formula & symmetry & case & method & remark & theoretical band gap [eV] & measured \\
\hline
trigonal Te & P3_121 & - & PBE+D3(BJ) & doubtful: the gap is so narrow that the bands may be crossed or inverted & 0.12 & band gap 0.33 eV \\
cubic Ta3Nb & Fm-3m & - & WC & - & 0.00 & - \\
antifluorite Li2S & - & - & PBE & - & 3.39 & - \\
ScInN2 & P-4m2 & - & GW (G₀W₀@PBE) & - & 1.90 & - \\
orthorhombic Na9Sb2P & Immm & - & PBE0@PBE & - & 1.65 & - \\
monoclinic InGaAl4P6 & Cm & - & PBE+D3 & - & 1.58 & - \\
ZrTiO4 & Pmma & (100) surface, 5.8 Å film & r2SCAN+D3(BJ) & - & 2.65 & bulk ZrTiO4 (alloy, Pbcn): band gap 3.65 eV (diffuse reflectance at room temperature) \\
orthorhombic SiGe (100) surface & Imm2 & slab thickness 5.9 Å, H-passivated & PBE & - & 1.55 & Si0.5Ge0.5 (alloy, amorphous): optical gap 1.43 eV (film, hydrogenated a-Si,Ge:H, about 50 at.% Ge, magnetron sputtered, Tauc plot) \\
orthorhombic CsPbBr3 & Pnma & - & HSE06@PBE & - & 3.62 & - \\
AlN & - & (11-20)-oriented film, about 8 Å thick, with indium in place of the outermost aluminum & PBE0@PBE & - & 2.43 & - \\
orthorhombic Nb2AsP & Imm2 & - & r2SCAN & - & 0.00 & - \\
hexagonal BN & P-6m2 & isolated sheet, layer count 1 & LDA & - & 4.54 & BN (P-6m2): optical gap 5.83 eV (film, 1 layer, UV-vis absorption) \\